First-principles data

BeCdO₂ [I4̄2d], under an applied pressure of 6 GPa by G0W0+BSE → n at 589 nm including e–h interaction 2.112
Br₄CaSn [C2/m] by hybrid DFT (HSE06) → calculated band gap 3.25 eV
PtSr₂Zn [R3m] by DFT (r2SCAN) → mean density of states in a window of roughly ±0.2 eV centred on E_F 0.548 states/eV per atom, mean Fermi speed 5.264 10⁵ m/s
O₈Sn₂TiV [Immm] by MS-B86bl → maximum local spin moment 1.005 μB
Al₅TaTi₂ [Pmmm] by hybrid DFT (HSE06) → θ_D^el 544.0 K
CaIrLa₂ [R3m], under an applied pressure of 4 GPa by SOGGA → mean density of states in a window of roughly ±0.2 eV centred on E_F 1.111 states/eV per atom, mean Fermi speed 2.719 10⁵ m/s
B₂Ga₂O₇Sr [R32] by HSE06+BSE → exciton binding energy (lowest direct state) 1.374 eV, energy of the first bright exciton 4.368 eV, n at 589 nm including e–h interaction 1.686
C₃Lu₂N₆ [R3̄c], -0.8% [11̄00] uniaxial strain by DFT (PBEsol) → static dielectric constant κ 8.9
γ-CuTi-type AgTi by MACE-MPA-0 (machine-learned potential) → cell volume per atom 17.6 Å³ per atom [measured: AgTi (P4/mmm): volume 17.17 Å³/atom (diffraction)]
Pd3Ni3CuAu2In3 [P-1] by hybrid DFT (HSE06) (remark: doubtful: the average over energy may be far from the value at the Fermi level itself, and can even change the other way) → mean density of states in a window of roughly ±0.4 eV centred on E_F 0.220 states/eV per atom
IrMgRuTi [F4̄3m] by DFT (PBEsol) → mean density of states in a window of roughly ±0.2 eV centred on E_F 0.698 states/eV per atom, mean Fermi speed 4.438 10⁵ m/s, G_VRH 90.51 GPa, isotropic Young's modulus in the Voigt–Reuss–Hill (VRH) scheme 235.9 GPa, second-order elastic constant C11 313.8 GPa, second-order elastic constant C12 143.3 GPa
BaCoO₂ [Cmcm] by DFT (r2SCAN) → formation energy per atom -1.97 eV per atom
Sr2N2H [C2/c] by PET-OMat-S (machine-learned potential) (remark: without LO-TO splitting) → highest optical phonon frequency at Γ 1251 cm^-1
CrB-type SiZr by hybrid DFT (HSE06) (remark: without LO-TO splitting) → highest optical phonon frequency at Γ 403 cm^-1
Cd₃MgSeTe₃ [Pmm2] by hybrid DFT (HSE06) → calculated minimum direct energy gap 1.737 eV
Nb₂Ta₅ [R3̄m] by DFT (LDA) → mean density of states in a window of roughly ±0.2 eV centred on E_F 1.341 states/eV per atom
AsGa₃NP [P3m1], under an applied pressure of 10 GPa by hybrid DFT (HSE06) → calculated band gap 0.00 eV
Ba2ZnF6 [P-3m1] by hybrid DFT (HSE06) → calculated band gap 8.31 eV
Al₂BaO₄ [P6₃22], -1.5% [0001] uniaxial strain by DFT (PBEsol) → cell volume per atom 14.7 Å³ per atom [measured: unstrained Al2BaO4 (P6322): volume 14.82 Å³/atom (diffraction)]
Ca₂CdS₂Se₂Zn [C2] by hybrid DFT (HSE06) → calculated minimum direct energy gap 2.870 eV, harmonic mean of the directional hole effective masses 2.284 m_e, G_VRH 9.69 GPa, isotropic Young's modulus in the Voigt–Reuss–Hill (VRH) scheme 27.18 GPa, ν (Hill average) 0.402, longitudinal sound speed in the polycrystalline material 4.115 km s⁻¹
As₂CdCs₂Mg [P4̄m2] by PET-OMAD-S (machine-learned potential) → formation energy per atom -0.57 eV per atom
RuSbTa [F4̄3m] by TASK → calculated band gap 1.10 eV
FeV₄W₃ [Im3̄m] by OFR2 → mean density of states in a window of roughly ±0.4 eV centred on E_F 0.627 states/eV per atom
Cl₄HgTi₂ [C2/m], under an applied pressure of 0.5 GPa by r2SCAN+D3(BJ) → cell volume per atom 23.6 Å³ per atom